Comparing methods with experiment: lattice constant a

rock-salt LiBr (Fm-3m)
- calculated, r2SCAN: 5.48 Å
- calculated, PBE0: 5.481 Å
- calculated, LDA: 5.311 Å
- calculated, PBE: 5.511 Å
- calculated, PBEsol: 5.41 Å
- lab: 5.49 Å (NaCl structure, x-ray diffraction)
- lab: 5.501 Å (298 K)
- lab: 5.42 Å (fcc, 0 K, extrapolated from room temperature to static limit, zero-point motion removed)
- lab: 5.5 Å (rock-salt, powder X-ray diffraction)

EuPtGe (P213)
- calculated, PBEsol: 6.465 Å
- lab: 6.551 Å (diffraction)
- lab: 6.546 Å (diffraction)

mitrofanovite Pt3Te4 (R-3m)
- calculated, r2SCAN+D3(BJ): 3.993 Å
- calculated, rev-vdW-DF2: 3.95 Å
- calculated, rVV10: 4.016 Å
- calculated, PBE: 4.045 Å
- calculated, r2SCAN: 4.008 Å
- lab: 3.99 Å (trigonal layered mitrofanovite, single crystal, hexagonal setting, synchrotron X-ray diffraction)

Sc3TlB (Pm-3m)
- calculated, r2SCAN: 4.674 Å
- calculated, PBEsol: 4.635 Å
- calculated, PBE: 4.691 Å
- lab: 4.52 Å (diffraction)

Er3Ni7B2 (P63/mmc)
- calculated, PBE: 5.038 Å
- lab: 5.045 Å (298 K)

KH3F4 (R-3c)
- calculated, PBE: 7.434 Å
- lab: 7.458 Å (173 K)

Cs2SnI6 (Fm-3m)
- calculated, PBE0: 11.94 Å
- calculated, r2SCAN+rVV10: 11.61 Å
- calculated, r2SCAN: 11.84 Å
- calculated, LDA: 11.28 Å
- calculated, HSE06: 11.95 Å
- lab: 11.628 Å (cubic vacancy-ordered perovskite, powder XRD)
- lab: 11.642 Å (cubic K2PtCl6 type, 300 K, powder XRD)

BaAuGa (P213)
- calculated, r2SCAN: 6.971 Å
- calculated, PBEsol: 6.902 Å
- lab: 6.935 Å

UAu2Si2 (I4/mmm)
- calculated, PBEsol: 4.136 Å
- lab: 4.2 Å (tetragonal ThCr2Si2 type, single crystal, 30 K, single-crystal neutron diffraction)
- lab: 4.213 Å (single crystal, 295 K, single-crystal X-ray diffraction)
- lab: 4.229 Å (ThCr2Si2 type, annealed at 500 C, X-ray powder diffraction)

tetragonal BaFe2As2 (I4/mmm)
- calculated, PBEsol: 3.909 Å
- calculated, PBE: 3.984 Å
- calculated, r2SCAN: 3.924 Å
- lab: 3.957 Å (tetragonal ThCr2Si2-type, 175 K, neutron powder diffraction)
- lab: 3.96 Å (tetragonal, 298 K)
- lab: 3.962 Å (tetragonal ThCr2Si2-type, powder, 297 K, X-ray diffraction)

hexagonal WC
- calculated, r2SCAN: 2.912 Å
- calculated, PBE0: 2.899 Å
- calculated, HSE06: 2.896 Å
- calculated, LDA: 2.884 Å
- calculated, PBE: 2.922 Å
- lab: 2.906 Å (WC type)
- lab: 2.906 Å (hexagonal WC, ceramic, X-ray diffraction)

NaTaN2 (R-3m)
- calculated, PBEsol: 3.111 Å
- calculated, r2SCAN: 3.124 Å
- lab: 3.139 Å
- lab: 3.13 Å (293 K, powder X-ray diffraction)